Simulation summary

At the CHGNet 0.3.0 (machine-learned potential) level, SnPb₂O₄ (I4/mmm, tetragonal) (under 3 GPa pressure) shows a volume of 15 Å³/atom.

When CrSrF6 (R-3m) is measured, the volume is 12.52 Å³/atom (diffraction). According to GGA-PBEsol, CrSrF₆ (R3̄m, rhombohedral) has a volume of 12 Å³/atom.

At the GGA-PBEsol level, Au₃KS₂ (R3̄m, rhombohedral) shows a volume of 21 Å³/atom.

At the SevenNet-0 (machine-learned potential) level, Cu₆TaTi₂ (P6/mmm, hexagonal) (under 4.5 GPa pressure) shows a volume of 13 Å³/atom.

At the r²SCAN level, InGa3AlSb5 (Cm) (-1.5% uniaxial strain along [1-100]) shows a volume of 30 Å³/atom.

According to r²SCAN, SnInCo (P4mm, tetragonal) (under 4 GPa pressure) has a volume of 18 Å³/atom.

According to PET-OMat-S+D3(BJ) (machine-learned potential), In₂TeS₄ (C2/m, monoclinic) has a volume of 25 Å³/atom.

At the r²SCAN+D3(BJ) level, GaAlS₂Se (Cmc2₁, orthorhombic) (biaxially strained by -0.8% in the (010) plane) shows a volume of 20 Å³/atom.

At the PET-OMat-S (machine-learned potential) level, FePdNi (Imm2) shows a volume of 12 Å³/atom.

According to SOGGA, Ni₃ZnS₄ (P4̄3m, cubic) has a volume of 15 Å³/atom.

At the HSE level, TiNiCu2 (P4/nmm) shows a volume of 13 Å³/atom.

At the optB88-vdW level, TiHfCN (P4/mmm) shows a volume of 11 Å³/atom.

According to GGA-PBEsol, Ag3InGa2Se6 (C2/m) (+4.5% uniaxial strain along [100]) has a volume of 21 Å³/atom.

According to r²SCAN, Ca4HfPtO8 (P2/m) has a volume of 13 Å³/atom.

According to SevenNet-0 (machine-learned potential), Pt₄ScBa₃ (P4/mmm, tetragonal) has a volume of 26 Å³/atom.

According to r²SCAN, Ga₂SbNAs₂ (P3m1, trigonal) has a volume of 20 Å³/atom.

At the HSE level, Li2CdSiSe3Te (Cm) (at 0.5 GPa) shows a volume of 25 Å³/atom.

At the GGA-PBEsol level, In₂PdPtLa (P4/nmm, tetragonal) shows a volume of 22 Å³/atom.

At the r²SCAN level, CoFeSi (Pnma, orthorhombic) (under 7.5 GPa pressure) (remark: doubtful) shows a volume of 11 Å³/atom.

At the HSE level, TaCrIr6 (P4/mmm) shows a volume of 14 Å³/atom.

According to r²SCAN+D3(BJ), Al₂Ca₂Te₅ (P3̄m1, trigonal) has a volume of 33 Å³/atom.

At the SG4 level, Pt₇LuCa₂P₃ (I4̄m2, tetragonal) shows a volume of 17 Å³/atom.

At the HISS level, SnCo₄U (F4̄3m, cubic) (+1% uniaxial deformation along [111]) shows a volume of 13 Å³/atom.

At the r²SCAN level, InCo₂Sr₂ (Immm, orthorhombic) (↑↓↑↓ spin stacking of (001) planes) shows a volume of 25 Å³/atom.